Benchmark for Th3P4-type La3S4

### Lattice constant a
| source | value | notes |
|---|---|---|
| PBE0 | 8.716 Å | calculated |
| r2SCAN+D4 | 8.726 Å | calculated |
| DFT-PBEsol | 8.61 Å | calculated |
| DFT (LDA) | 8.548 Å | calculated |
| DFT-HSE06 | 8.715 Å | calculated |
| revPBE+D3 | 8.602 Å | calculated |
| DFT-r2SCAN | 8.758 Å | calculated |
| MS2 | 8.698 Å | calculated |
| rev-vdW-DF2 | 8.688 Å | calculated |
| vdW-DF2 | 9.003 Å | calculated |
| vdW-DF3-opt2 | 8.673 Å | calculated |
| DFT-PBE | 8.744 Å | calculated |
| SCAN | 8.745 Å | calculated |
| r2SCANh | 8.749 Å | calculated |
| experiment | 8.73 Å | - |
| experiment | 8.724 Å | single crystal, 300 K |
| experiment | 8.7 Å | diffraction |